AuCuPdSn (Ama2) by r2SCAN → optical reflectance for 589 nm light 54.33 %, real refractive index (589 nm) 2.326, extinction coefficient at 589 nm 3.051, extinction coefficient at 193 nm 1.928
tetragonal CaTiO3 (I4/mcm), -1.5% uniaxial strain along [110] by r2SCAN → volume per atom 11.1 Å³ per atom [lab value: unstrained CaTiO3 (I4/mcm): volume = 11.76 Å³/atom (298 K, diffraction)]
Fe2PdB2 (P4/mbm) by r2SCAN (remark: doubtful) → frequency of the lowest Γ-point optical mode (negative values denote imaginary frequencies) 83.39 1/cm
NiAs-type AlP (P63/mmc), -2.25% biaxial strain in the (11-20) plane by MS2 → electronic density of states near the Fermi level (within about 0.2 eV) 0.092 states/eV per atom
tetragonal AgMgBa6 (I4/mmm) by r2SCAN → E_f -0.04 eV per atom
Al4GaNP4 (Imm2), -2% uniaxial strain along [001] by r2SCAN → volume per atom 18.1 Å³ per atom
tetragonal PbBa4Br10 (I4/m) by PBEsol → CBM effective mass 1.22 m0
HfTiZr4Si4 (P4/m), +2% biaxial strain in the (001) plane, other dimensions held by HSE06 → computed band gap Eg 0.00 eV